First-principles data

Compound	Symmetry	Case	Functional	Remark	Result	experimental value
KNaTeBr₂Cl₄	#5	-	DD-r²SCANH	-	computed band gap 4.65 eV	-
CaY₂F₈	#12	-	PBEsol	-	volume 15.5 Å³ per atom	-
L12-ordered Au₃Cu	-	-	PET-OMAD-S (machine-learned potential)	-	lowest optical phonon at the zone centre (negative if imaginary) 85.45 cm⁻¹	-
hexagonal gallium(III) phosphide	-	-1.5% biaxial strain in the (10-10) plane	PBEsol	-	computed smallest direct gap 1.131 eV	GaP (wurtzite, P63mc): band gap = 2.13 eV (nanostructure, 4 K)
InAl2P2Sb	Imm2	on the lattice of InAl2P2As	PBEsol	doubtful: the gap is so narrow that the bands may be crossed or inverted	computed band gap 0.07 eV	-
Zn₄SSeTe₂	#160	-	r2SCAN	-	volume 24.8 Å³ per atom	-
ordered InSe₀.₅S₀.₅	#10	-	HSE06+D3(BJ)	-	bulk modulus 34 GPa	-
Y₂Ru₄Ge₂AsP	#38	-	PBEsol	doubtful: it relaxed to a cell whose proportions differ from the given one's by over 8%	bulk modulus 161 GPa	-
BaLa₂ZnS₅	#140	-	PBEsol	without LO-TO splitting	highest zone-center phonon frequency 375 cm⁻¹	-
LaThN₂I	#11	at 3 GPa	HISS+SOC	without LO-TO splitting	highest zone-center phonon frequency 641 cm⁻¹	-
MgLu₃Y₂	#123	-	vdW-DF2	-	bulk modulus 41 GPa	-
YCuZnAl₂	#107	-	LDA	-	volume 16.8 Å³ per atom	-
ScInGa2N4	R-3m	+1.2% biaxial strain in the (0001) plane	HSE06	-	computed smallest direct gap 2.923 eV	-
Sc₂ZrTiCu₈	#139	-	r2SCAN	-	density of states within about 0.4 eV of the Fermi level 0.347 states/eV per atom; spin polarisation near the Fermi level 7.81 %; largest spin moment on one atom 0.636 μB	-
Ti₆Zn₂As	#189	-	OFR2	-	formation energy -0.37 eV per atom	-
Mg₂SnPbPAs₃	#1	-	LAK	-	volume 28.7 Å³ per atom	-